compound, symmetry, case, theory, remark, result, measured
rock-salt NbC, Fm-3m, -1.6% biaxial strain in the (001) plane, DFT (PBEsol), -, average volume per atom 10.7 Å3/atom, unstrained NbC (Fm-3m): volume = 11.16 Å³/atom (diffraction)
CoRuCu4, "R-3m, rhombohedral", -, DFT (PBEsol), -, formation energy per atom 0.86 eV per atom, -
Ru4AsP, P4mm, -, r2SCAN meta-GGA, -, lattice parameter a 3.809 Å; unit-cell parameter c 5.868 Å; density ρ 9.954 g/cm^3; avg. NN distance r_NN 2.300 Å, -
TiWC, P3m1, -, optB88-vdW, -, formation energy per atom -0.51 eV per atom, -
CsK2, "P63/mmc, hexagonal", (0001) plane strained biaxially by -3%, PW91, -, calculated bandgap 0.00 eV, -
Mg4Zn4S5Se3, R3m, -, DFT (PBEsol), -, formation energy per atom -1.02 eV per atom, -
MoV4P5, "R-3m, rhombohedral", at p = 8 GPa, DFT (PBEsol), -, average volume per atom 13.1 Å3/atom, -
CsCu2Br3, "Cmcm, orthorhombic", +1% uniaxial deformation along [010], HSE03, -, calculated lowest direct band-gap energy E_dir 2.820 eV, "unstrained CsCu2Br3 (Cmcm): optical gap = 3.89 eV (powder, photoluminescence excitation peak at room temperature)"
Ba3ZrRu2O9, "P63/mmc, hexagonal", "-3.6% (0001) biaxial strain, out-of-plane dimension fixed", DFT (PBEsol), doubtful, strain energy 41.38 meV atom⁻¹, -
InGaO3, "R-3, rhombohedral", (0001) plane strained biaxially by +1.6%, GLLB-SC, -, electron band mass 0.24 m_e, -
2H-WSe2, "P63/mmc, hexagonal", (0001) plane strained biaxially by +1.2%, GFN1-xTB (tight binding), -, strain energy 3.374 meV atom⁻¹; average in-plane stress (σ_xx + σ_yy)/2 (tensile > 0) 2.343 GPa, -
LaB12Pb, P4/mmm, -, MACE-MPA-0 (machine-learned potential), -, bulk elastic modulus 184 GPa, -
ordered W0.5Mo0.5S2, "P-6m2, hexagonal", -2.4% uniaxial deformation along [11-20], PBE+D3(BJ), without LO-TO splitting, top zone-centre optical mode 471 cm^-1, -
LaYTa2O8, "C2, monoclinic", -, DFT (PBE), -, formation energy per atom -3.23 eV per atom, -
PbHgS2, I4/mcm, -, DFT (PBE), -, minimum optical phonon frequency ω_min at the Γ point (imaginary modes negative) -56.03 cm^-1, -
ordered Ga0.5Al0.5P, "P-4m2, tetragonal", -, PBE+D3, -, orientationally averaged effective hole mass (harmonic average) 0.271 m_e, -
Cs2PbSnBr6, "P4/mmm, tetragonal", (110) plane strained biaxially by +2.4%, DFT (PBE), -, strain energy 4.309 meV atom⁻¹; average in-plane stress (σ_xx + σ_yy)/2 (tensile > 0) 0.658 GPa, -
NbSe2, -, "sheet, ε_biax = +2.4% in plane", DFT (PBE), without LO-TO splitting, top zone-centre optical mode 268 cm^-1, -
BiNbO4, "Cmmm, orthorhombic", at p = 4 GPa, DFT (PBE), -, calculated lowest direct band-gap energy E_dir 1.286 eV, "BiNbO4 (P-1): optical gap = 3.36 eV (at an unstated temperature, by diffuse reflectance, on a polycrystal)"
ordered Hg0.2Zn0.8S, "R3m, rhombohedral", +0.5% uniaxial deformation along [1-100], Stillinger-Weber (force field), -, average volume per atom 20.8 Å3/atom, -
CsCl-type InRh, Pm-3m, -, DFT (PBEsol), -, bulk elastic modulus 175 GPa, -
TaWMo2Si8, "Cmm2, orthorhombic", at p = 6 GPa, DFT (PBEsol), -, lattice parameter a 4.506 Å; b-axis lattice constant 7.847 Å; unit-cell parameter c 9.002 Å; density ρ 8.153 g/cm^3; avg. NN distance r_NN 2.588 Å; shortest Si nearest-neighbour distance 2.573 Å, -
Mg2PI, "P3m1, trigonal", in the unit cell of Mg2PBr, SCAN, -, calculated bandgap 2.70 eV, -
ZnO, Fm-3m, on the lattice of NiO, DFT (PBEsol), -, avg. NN distance r_NN 2.057 Å; avg. NN distance at the Zn site (6 neighbors) 2.057 Å, -
ordered TlCl0.5I0.5, "Amm2, orthorhombic", -4.5% uniaxial deformation along [100], DFT (PBEsol), -, lattice parameter a 4.682 Å; b-axis lattice constant 4.651 Å; unit-cell parameter c 12.34 Å; density ρ 7.059 g/cm^3; avg. NN distance r_NN 3.072 Å; shortest Cl nearest-neighbour distance 2.917 Å, -
GaAl2P3, P3m1, -, PBE+D3(BJ), -, average volume per atom 20.3 Å3/atom, -
ordered Mg0.25Zn0.75O, "P3m1, trigonal", -, SevenNet-0+D3(BJ) (machine-learned potential), -, average volume per atom 12.1 Å3/atom, -
Tl2YAuCl6, "Fm-3m, cubic", -, DFT (PBE), -, "minimum optical phonon frequency ω_min at the Γ point (imaginary modes negative) -63.75 cm^-1; orientationally averaged electronic relative permittivity ε_r,∞ 3.964; n_∞ (orientational average) 1.991; birefringence Δn (n_e − n_o) 0.000", -
ordered CuS0.75Se0.25, "P3m1, trigonal", -, PBE+D3(BJ), doubtful: it includes the strain energy of another functional's geometry, formation energy per atom -0.16 eV per atom, -
KHgSb, P63/mmc, -, PET-MAD-S 1.6+D3(BJ) (machine-learned potential), -, average volume per atom 33.0 Å3/atom, -
In2GaP3, "Imm2, orthorhombic", +1.6% uniaxial deformation along [010], DFT (PBE), -, electron band mass 0.07 m_e, -
HfMoV2S8, "P2/m, monoclinic", -, DFT-LDA, -, average volume per atom 16.8 Å3/atom, -